Ca2AlBiO6 (Fm-3m) by r2SCAN+rVV10 → volume 12.0 Å³/atom
Ba$_3$ScO (No. 221) by MACE-MPA-0 (machine-learned potential) → bulk modulus 23 GPa
Hf$_3$B$_2$N (No. 164), uniaxial strain ∥ [0001]: +2.4% by PBEsol → volume 13.0 Å³/atom
Ca$_4$PdO$_6$ (No. 167) by LDA → mean electron effective mass 1.69 m_e
Sc$_4$In$_3$Te (No. 65) by r²SCAN → volume 25.3 Å³/atom
BAl2P2As (P3m1) by PET-MAD-S 1.6 (machine-learned potential) → formation energy -0.38 eV/atom
Y$_2$O$_2$Te (No. 139), (110) biaxial strain, ε = +1% by EV93 (remark: doubtful) → mean electron effective mass 1.66 m_e
Ti$_3$Co$_4$Pt (No. 166) by AM05 → density of states within about 0.2 eV of the Fermi level 0.718 states/eV per atom
Pb$_4$Sn$_2$Se$_5$Te (No. 156) by HISS → calculated smallest direct gap 0.425 eV
TiV$_2$CrC$_4$ (No. 160) by SevenNet-l3i5 (machine-learned potential) (remark: without LO-TO splitting) → highest zone-center phonon frequency 746 cm-1
Mg$_2$HgS$_2$Te (No. 8) by PBEsol (remark: without LO-TO splitting) → highest zone-center phonon frequency 351 cm-1
SrCaMg2Cu4 (P4/mmm) by r²SCAN → volume 19.7 Å³/atom
Sr$_2$ZrPdO$_6$ (No. 225) by MACE-MPA-0 (machine-learned potential) → shear modulus (Hill average) 65.22 GPa, Young's modulus (Hill average) 169.1 GPa, elastic constant C11 264.9 GPa, elastic constant C12 74.97 GPa, elastic constant C44 50.51 GPa, Poisson's ratio (Hill average) 0.296
AgInTe$_2$ (No. 26) by r²SCAN → density 5.829 g/cm³, mean distance to the nearest neighbour 2.784 Å; vs expt.: AgInTe2 (chalcopyrite, I-42d): density = 6.08 g/cm³
UCs2S4 (I4/mmm, no. 139) by GAM → volume 34.8 Å³/atom
Lu$_2$C (No. 166), keeping the Y$_2$C lattice by HSE06 → bulk modulus 52 GPa
Cr$_5$Re$_2$ (No. 139) by PET-OMat-S (machine-learned potential) → elastic constant C44 108.7 GPa, Poisson's ratio (Hill average) 0.309, longitudinal speed of sound in a polycrystal 5.805 km/s, transverse speed of sound in a polycrystal 3.049 km/s, elastic Debye temperature 436.5 K
Cu$_6$Sn (No. 166) by HSE06 → elastic constant C33 187.4 GPa, elastic constant C44 29.67 GPa, Poisson's ratio (Hill average) 0.386, longitudinal speed of sound in a polycrystal 4.160 km/s, transverse speed of sound in a polycrystal 1.795 km/s, elastic Debye temperature 253.8 K
GeRuSi (No. 62) by r²SCAN → volume 14.8 Å³/atom
U$_3$O$_8$ (No. 65), initialized in the C222 phase by r²SCAN → formation energy -3.43 eV/atom; vs expt.: U3O8 (orthorhombic, Amm2): formation enthalpy = -3574.8 kJ/mol, or -3.3682 eV/atom (298 K)
InIrF$_6$ (No. 148) by mBEEF → formation energy -2.03 eV/atom
A15 V3Pd (Pm-3n), +1.2% shear strain between [110] and [001] by r2SCAN+SOC → calculated band gap 0.00 eV; vs expt.: unstrained V3Pd (A15, Pm-3n): band gap = 0 eV (a metal, no gap)
BaPbZn2O2S2 (P3m1) by vdW-DF-cx → mean electron effective mass 0.27 m_e
TaTcIrIn (No. 131) by PET-OMAD-S (machine-learned potential) → shear modulus (Hill average) 100.1 GPa, Young's modulus (Hill average) 262.7 GPa, elastic constant C11 366.2 GPa, elastic constant C12 152.2 GPa, elastic constant C13 177.5 GPa, elastic constant C33 355.6 GPa
SnS, sheet, on the lattice of SnSe by LDA → mean electron effective mass 0.21 m_e
Sc$_5$AsTe$_4$ (No. 71) by PBEsol → density of states within about 0.2 eV of the Fermi level 0.680 states/eV per atom, shear modulus (Hill average) 33.58 GPa, Young's modulus (Hill average) 87.38 GPa, Poisson's ratio (Hill average) 0.301, longitudinal speed of sound in a polycrystal 4.541 km/s, transverse speed of sound in a polycrystal 2.423 km/s
TiSn$_2$NbS$_8$ (No. 156) by r2SCAN+D3(BJ) → elastic constant C33 37.03 GPa, elastic constant C44 10.81 GPa, Poisson's ratio (Hill average) 0.231
Ga$_2$TeSe (No. 187) by vdW-DF2 → formation energy -0.46 eV/atom
La$_2$CuAu$_3$Sn$_4$ (No. 115), (110) biaxial strain, ε = +1.6% by r²SCAN → strain normal to the (110) plane -1.547 %
wurtzite ZnPo, (0001) biaxial strain, ε = +3% by PBEsol → volume 32.3 Å³/atom; vs expt.: unstrained ZnPo (F-43m): volume = 31.39 Å³/atom (diffraction)
Zn$_6$SSe$_2$Te$_3$ (No. 6), (001) biaxial strain, ε = -1.5% by Stillinger-Weber (force field) → energy relative to the unstrained cell 5.139 meV/atom, mean in-plane stress, positive in tension -2.278 GPa
SrMg$_2$Sb$_2$O$_8$ (No. 148), (0001) biaxial strain, ε = +0.75% by PBEsol → hole mass (harmonic mean over directions) 2.597 m_e, energy relative to the unstrained cell 0.703 meV/atom, mean in-plane stress, positive in tension 1.279 GPa